Computed values

According to PBE, V substituting for Mo (3-fold site) in Ta3Mo3C4Si2 in P-3m1 (16.7% V) has an a-axis lattice constant of 3.120 Å, a unit-cell parameter c of 17.66 Å, an avg. dopant–NN distance (3 neighbors) of 2.087 Å and a change in average atomic volume of -0.811 %. At the PBEsol level, a two-dimensional structure of W2Mo2Se3STe4 (remark: doubtful) shows a hole conductivity effective mass (directional harmonic mean) of 5.478 m_e. At the WC level, neutral In on the Ga site in InGaZnO4 in R3m (28-site supercell, all Δμ = 0 relative to the elemental phases) (remark: doubtful: it includes the strain energy of another functional's geometry) shows an E_form of 1.58 eV. According to r2SCAN, Sb substituting for Ni in NiAl2O4 in Fd-3m (1 in 4) has a D(E) averaged from about 0.4 eV below to about 0.4 eV above EF of 0.170 states/eV per atom, a degree of spin polarisation around EF of -100 %, a total spin magnetic moment of the cell of 5 μ_B and a maximum local spin moment of 1.452 μ_B. At the RPBE level, a two-dimensional structure of orthorhombic GeSe (3-layer slab) shows an EA of 3.42 eV. Experimentally, GeSe (Pnma) has an electron affinity of 4.27 eV (ionisation energy less the band gap). According to SevenNet-0 (machine-learned potential), ordered PdSe1.25S0.75 in R3 has a Debye temperature from elastic constants of 128.0 K. According to PBEsol, a neutral N monovacancy (next to 3 Nb and 3 Ta) in ZrTa2Nb3N6 in Cm (cell size N_atoms = 36) has a D(E) averaged from about 0.4 eV below to about 0.4 eV above EF of 0.319 states/eV per atom. According to PBEsol, the (11-20) face of Ga2AsBi in R3m (4.2 Å thin film) has a mean distance to the closest neighbouring atom of 2.498 Å, a film thickness measured between the outermost atomic centers of 3.079 Å and a smallest interatomic separation of 2.425 Å. At the PBE level, the (10-10) surface of BaTaS3 in P63/mmc (5.9 Å film) (remark: doubtful: it includes the strain energy of another functional's geometry) shows a surface energy σ of 0.22 J/m². According to HSE06@PBE, A-type Y2O3 in P-3m1 has a calculated min. direct gap of 6.368 eV. In experiments on Y2O3 (Ia-3), the band gap is 5.6 eV (approximate). At the PBEsol level, a neutral H interstitial defect in Au3Cu3Sn2 in Amm2 (cell size N_atoms = 32) shows a D(E) averaged from about 0.4 eV below to about 0.4 eV above EF of 0.267 states/eV per atom. At the PBE+D3(BJ) level, a sheet of BiSb3Se2Te4 in Cm (2 layers) shows a mean distance to the closest neighbouring atom of 2.983 Å, a separation of the outermost nuclei along the surface normal of 17.02 Å and a mean layer spacing of 9.894 Å. At the PBEsol level, a S-on-As substitution in ordered AlP0.75As0.25 in R3m (site fraction 1/4) shows a substitutional energy of -0.23 eV. At the r2SCAN level, the (0 0 1) face of ZrSi2-type HfSi2 (5.5 Å thin film) shows a WF of 4.36 eV. As measured, HfSi2 (Cmcm) has a work function of 4.51 eV (298 K). According to PBEsol, the (1 1 0) face of CrB4 in Immm (7.3 Å thin film) (remark: doubtful) has a WF of 5.31 eV. According to PBE, Cd substituting for In in InAlN2 in P3m1 (under +1.5% of biaxial strain in the (0001) plane (on the ordered crystal's own axes), 1 in 9) (remark: doubtful: the moment doesn't fit the electron count, so bands are partly filled on this k-mesh) has a total spin magnetic moment of the cell of 0.798 μ_B and a maximum local spin moment of 0.118 μ_B. According to PBE, Sb substituting for Ti in TaTiCN in P4/mmm (1 in 8) has a D(E) averaged from about 0.4 eV below to about 0.4 eV above EF of 0.331 states/eV per atom. According to WC, a two-dimensional structure of Bi3SbSe4Te2 (remark: doubtful: it includes the strain energy of another functional's geometry) has an enthalpy of mixing from the two-dimensional end members Bi2Se2Te and Sb2Se2Te of the same structure type of 0.916 meV/atom. According to PBE, CuO in P42/mmc has an a-axis lattice constant of 2.944 Å, a unit-cell parameter c of 5.160 Å, a density ρ of 5.907 g/cc, a mean distance to the closest neighbouring atom of 1.957 Å and a smallest interatomic separation of 1.957 Å. Experimentally, CuO (monoclinic, C2/c) has a density of 6.4 g/cm³ (298 K). At the r2SCAN level, the (100) surface of ZrSiO4 in I-4m2 (3.7 Å film) (remark: doubtful: it includes the strain energy of another functional's geometry) shows a surface energy σ of 0.78 J/m². According to PBEsol, a neutral Cu interstitial in CuAg7O4 in R-3m (24-atom cell) has a calculated E_LUMO − E_HOMO of 0.000 eV. At the PBEsol level, ordered Rb0.5Na0.5O in Pmmn shows an E_f of -1.04 eV/atom. At the PBE level, the (1 0 0) face of PtNiSi2 in Pmn21 (7.0 Å thin film) shows a D(E) averaged from about 0.2 eV below to about 0.2 eV above EF of 0.438 states/eV per atom. At the SevenNet-l3i5+D3(BJ) (machine-learned potential) level, a two-dimensional structure of beta-GaS (2-layer slab) shows an energy of cleavage of 0.30 J/m². According to PBE0@PBE, the (1 1 0) face of chalcopyrite AgGaSe2 (8.4 Å thin film) has a calculated band gap of 3.09 eV. As measured, bulk AgGaSe2 (I-42d) has a band gap of 1.7 eV (optical absorption edge). According to optB88-vdW, the (1 0 0) face of Cu3Se2 in P-421m (9.6 Å thin film) has a D(E) averaged from about 0.2 eV below to about 0.2 eV above EF of 0.710 states/eV per atom. According to MACE-MPA-0 (machine-learned potential), N substituting for S (site 1 of 2) in Sn2S3Te in Ima2 (1 in 12) has a substitutional energy of 2.34 eV. According to PBEsol, the (11-20) face of GaAl2PAs2 in P3m1 (5.9 Å thin film) has an ionisation energy of 5.38 eV. At the r2SCAN level, the (11-20) surface of PbGe3 in P3m1 (4.2 Å film) shows an EA of 4.32 eV. According to rSCAN, the (0 1 0) face of Na2SO4-V (7.3 Å thin film) (remark: doubtful: it includes the strain energy of another functional's geometry) has a surface energy σ of 0.52 J/m². At the PBE level, CaTiO2Te in P3m1 shows an E_f of -2.26 eV/atom. At the PET-MAD-S 1.6+D3(BJ) (machine-learned potential) level, Mg3Cd3TeS5 in P31m shows an E_f of -1.20 eV/atom.